Calculated properties

bertrandite (Be4Si2O7(OH)2) / LDA / B0: 71 GPa; vs lab value: bulk modulus 70 GPa (bertrandite, single crystal, isothermal, static compression)
szomolnokite (FeSO4·H2O) / r2SCAN / B0: 52 GPa; vs lab value: bulk modulus 45.2 GPa (high-pressure XRD)
ReB4 in P63/mmc / r2SCAN+D4 / B0: 327 GPa
hcp Er / revPBE / B0: 42 GPa; vs lab value: bulk modulus 41.1 GPa